Calculated properties

compound	space group	case	measured	method	remark	result
(CH5N)(S6)2	P1, No. 1	-	-	rev-vdW-DF2	-	net moment 0.00 μB per atom
MnCo3	Fm-3m	-	Co0.75Mn0.25 (alloy, Fm-3m): ordered moment 0.6 μB (for Co, average moment), saturation moment per atom 0.5 μB (magnetisation)	r2SCAN	-	largest atomic moment 3.36 μB; magnetisation 2.30 T; size of the spin polarisation at Fermi level 55 %; lead of parallel spins over the best other order 200 meV per magnetic atom
nickel palladium arsenide (NiPdAs)	P-62m, No. 189	-	-	r2SCAN+rVV10	-	bulk modulus 174 GPa
barium silver germanide (BaAg2Ge2)	I4/mmm, No. 139	-	-	r2SCAN	-	bulk modulus 64 GPa
Nb5Pt6Sn6	Cm	-	-	PBE	-	net moment 0.00 μB per atom
strontium bismuth manganese oxide (Sr3Bi2Mn2O9)	Fmm2, No. 42	-	-	r2SCAN	the magnetic order is undecided	net moment 0.47 μB per atom
BaC2Na2O6	R-3, No. 148	-	-	r2SCAN+rVV10	-	density 3.38 g/cm³; energy above competing phases 56 meV/atom; cohesive energy 5.48 eV/atom
K-Rh-Hg compound KRhHg3	Pm-3m, No. 221	-	-	PBE	-	energy of formation -0.18 eV per atom
manganese rhenium nitride (Mn3ReN4)	P-43m, No. 215	-	-	r2SCAN	-	energy of formation -0.42 eV per atom
AsCs2InTe	Ima2, No. 46	-	-	r2SCAN	-	energy of formation -0.85 eV per atom
vanadium iridium carbide (V3IrC)	Pm-3m, No. 221	-	-	r2SCAN	-	density 9.74 g/cm³; cohesive energy 6.19 eV/atom; states at Fermi level 0.72 per eV per atom
Tl3VO4	R3m	no spin	-	r2SCAN	-	volume 19.5 Å³ per atom